Calculated properties

Task: estimate the HSE result for an isolated sheet of ZrS$_{2}$ (fixed TiS$_{2}$ cell).
Answer: calculated E$_{g}$ 0.79 eV

Task: estimate the PET-OMat-S (machine-learned potential) result for monoclinic Hf$_{2}$Zr$_{5}$CN$_{6}$ (space group Cm, #8) (under biaxial strain of +1.2% in the (001) plane).
Answer: E$_{strain}$ 4.703 meV per atom and average in-plane stress (tensile positive) 5.109 GPa

Q: What does GGA-PBEsol give for orthorhombic Nb$_{3}$Mo$_{3}$PtAl (space group Pmm2, #25)?
A: The D(E) averaged from about 0.2 eV below to about 0.2 eV above E$_{F}$ is 1.143 states/eV per atom.

Task: estimate the GGA-PBE result for TiSiO4 (space group I-4) (remark: without LO-TO splitting).
Answer: ω$_{max}$(Γ) 1054 cm⁻¹

Q: What does RPBE give for rhombohedral GeTe (under uniaxial strain of +2.4% in the [0001] direction)?
A: The lowest ω$_{opt}$(Γ) (< 0 if imaginary) is 110.9 cm⁻¹.

Task: estimate the PBE+D3(BJ) result for trigonal TiMoS$_{2}$Se$_{2}$ (space group P3m1, #156) (fixed WMoS$_{2}$Se$_{2}$ cell).
Answer: D(E) averaged from about 0.2 eV below to about 0.2 eV above E$_{F}$ 0.254 states/eV per atom

Q: What does SevenNet-l3i5+D3(BJ) (machine-learned potential) give for tetragonal Ba$_{2}$PbSnF$_{8}$ (space group P4mm, #99)?
A: The lowest ω$_{opt}$(Γ) (< 0 if imaginary) is 27.01 cm⁻¹.

Q: What does r²SCAN give for orthorhombic BaPbZrNbO$_{6}$ (space group Pmmm, #47) (remark: doubtful: it includes the strain energy of another functional's geometry)?
A: The formation energy from the elements is -2.90 eV/atom.

Q: What does rev-vdW-DF2 give for wurtzite CdSe (under uniaxial strain of +2% in the [0001] direction)?
A: The calculated smallest direct gap is 0.347 eV.
In experiments on unstrained CdSe (hexagonal, P63mc), the band gap is 1.74 eV.

Task: estimate the r²SCAN result for Sr2HgB2O6 (space group R-3m).
Answer: volume 13.2 Å3/atom

Q: What does PBE+D3(BJ) give for trigonal SnSeTe (space group P3m1, #156) (at 2 GPa)?
A: The total density of states (TDOS) at E$_{F}$ is 0.494 states/eV per atom and the mean Fermi speed is 7.693 10⁵ m/s.

Task: estimate the GGA-PBEsol result for orthorhombic MgCdSSe (space group Pmm2, #25) (under biaxial strain of -1% in the (001) plane).
Answer: lowest ω$_{opt}$(Γ) (< 0 if imaginary) 60.13 cm⁻¹ and average high-frequency dielectric constant 5.517

Q: What does PET-OMat-S (machine-learned potential) give for TiCo2Hg (space group Fm-3m)?
A: The incompressibility is 155 GPa.

Q: What does PET-OMat-S (machine-learned potential) give for orthorhombic Pb$_{3}$Si$_{5}$ (space group Pmm2, #25) (remark: without LO-TO splitting)?
A: The ω$_{max}$(Γ) is 451 cm⁻¹.

Q: What does r²SCAN give for Sr2MgGe2O7 (space group P-421m)?
A: The volume is 14.9 Å3/atom.

Q: What does PBE+D3(BJ) give for monoclinic W$_{2}$Mo$_{2}$Se$_{3}$Te$_{5}$ (space group Pm, #6)?
A: The length of lattice vector a is 6.197 Å, the lattice parameter b is 3.375 Å, the lattice parameter c is 13.29 Å, the volumetric mass density is 8.624 g cm⁻³, the ⟨d$_{NN}$⟩ is 2.658 Å and the angle between the a and c axes of the conventional cell is 96.24 degrees.

Task: estimate the GGA-PBEsol result for an isolated sheet of InSbTe$_{3}$ (remark: doubtful).
Answer: vacuum work function 5.02 eV

Q: What does GGA-PBEsol give for W3Re (space group P2/m) (-1% biaxial strain in the (001) plane)?
A: The d$_{max}$ from W to its first coordination shell is 2.741 Å and the relative change in the (001) interplanar spacing is 0.892 %.

Q: What does PBE+D3 give for rhombohedral InAlS$_{3}$ (space group R32, #155)?
A: The volume is 19.7 Å3/atom.

Task: estimate the GGA-PBEsol result for reidite-type HfSiO$_{4}$.
Answer: formation energy from the elements -3.19 eV/atom
Measurements on HfSiO4 (I41/amd) find a formation enthalpy of -3.542 eV/atom (powder, 298 K, drop solution calorimetry).

Q: What does GGA-PBEsol give for orthorhombic perovskite BaTiO$_{3}$ (under biaxial strain of -1.5% in the (010) plane)?
A: The electron band mass is 0.64 m_e.
Experiment gives unstrained BaTiO3 (P4mm) an electron mass of 6.5 m_e.

Task: estimate the MACE-MPA-0 (machine-learned potential) result for orthorhombic In$_{3}$GaP$_{4}$ (space group Amm2, #38) (ordered C2 structure).
Answer: volume 25.3 Å3/atom

Task: estimate the RPBE result for TaNbP2 (space group Imm2).
Answer: formation energy from the elements -0.95 eV/atom

Q: What does GGA-PBE give for cubic Mg$_{2}$ZrTiO$_{6}$ (space group Fm$\bar{3}$m, #225)?
A: The calculated smallest direct gap is 1.061 eV.